Computed values

ordered BCl₁.₅I₁.₅ in Pm, no. 6
functional: LDA
volume: 30.2 Å³/atom

Zr2TiAu in P4/mmm, +1.6% biaxial strain in the (100) plane
functional: PET-OMat-S (machine-learned potential)
remark: without LO-TO splitting
highest zone-center phonon: 230 cm-1

Al7 Ba2 Sn1 in P4̄m2, no. 115
functional: r2SCAN
density: 3.932 g/cm³
mean distance to the nearest neighbour: 2.891 Å
lattice constant a: 4.688 Å
lattice constant c: 11.19 Å
mean distance from the Sn site to its 4 nearest neighbours: 2.784 Å

Ba1 C1 O3 in R3m, no. 160, under biaxial strain of +0.5% in the (0001) plane
functional: OFR2
volume: 14.4 Å³/atom
lab value: unstrained Ba1 C1 O3 (Pnma): volume = 15.19 Å³/atom (diffraction)